DFT results

Calculations on the (112) surface of Sm2Ru5Ga9 (I4/mmm) with DFT-r2SCAN yield a work function φ of 3.49 eV. With r²SCAN+U, we obtain for V2MgO5 (Pmmn, no. 59) an enthalpy of formation of -2.57 eV per atom. With r²SCAN+rVV10, we obtain for Li2B2O4(OH)4 (P21/c) a G-modulus of 25 GPa and a modulus of elasticity in tension of 63 GPa. With DFT-r2SCAN, we obtain for Ca2MnO4 (dicalcium manganate) (I4/mmm, no. 139) a calculated energy band gap of 1.38 eV. With r²SCAN+U, we obtain for InCu3O6 (Cmmm, no. 65) a largest site-resolved magnetic moment of 0.94 μB, a saturation magnetic polarisation Js of 0.00 T and a lowest energy among non-FM spin configurations, referenced to FM of -26 meV per magnetic atom. Calculations on SrLaZnRuO6 (Pc) with r²SCAN+rVV10 yield a G-modulus of 63 GPa and a modulus of elasticity in tension of 168 GPa. Calculations on Zn4Rh (I4/m, no. 87) with DFT-r2SCAN yield a mass fraction released as Zn in the first step of 17.9 %. Calculations on CdAg2GeTe4 (I-4, no. 82) with DFT-HSE06 yield a calculated direct band gap of 0.79 eV. Calculations on Li7W5O16 (P1) with r²SCAN+U yield a G-modulus of 48 GPa and a modulus of elasticity in tension of 123 GPa. With DFT-r2SCAN, we obtain for LaSi5 (C2/m, no. 12) a net magnetic moment μ of 0.00 μ_B/atom. With DFT-r2SCAN, we obtain for Zr5Ge4 (Pnma, no. 62) a compression modulus of 129 GPa. With DFT-PBEsol, we obtain for Zr2CS MAX phase (P63/mmc) (compare: mixture) a volume V from the PBE functional revised for solids (PBEsol) of 15.03 Å³ per atom and an energy of formation ΔEf (GGA-PBEsol) of -1.490 eV per atom. In the lab, it shows a volume of 15.12 Å³/atom (diffraction). Calculations on the (011) surface of orthorhombic Sr2Si (Pnma) with DFT-r2SCAN yield a surface energy of 0.64 J m⁻². With DFT-r2SCAN, we obtain for rhombohedral barium cyanamide a G-modulus of 9 GPa and a modulus of elasticity in tension of 25 GPa. Calculations on AuCl (gold monochloride) (I41/amd, no. 141) with rev-vdW-DF2 yield a cell volume per atom of 25.1 Å³ per atom. With derived from the RPA on the volume (on r²SCAN's orbitals), we obtain for Cu6I5Br (Cm, no. 8) a theoretical density from the RPA equilibrium volume of 5.647 g/cc.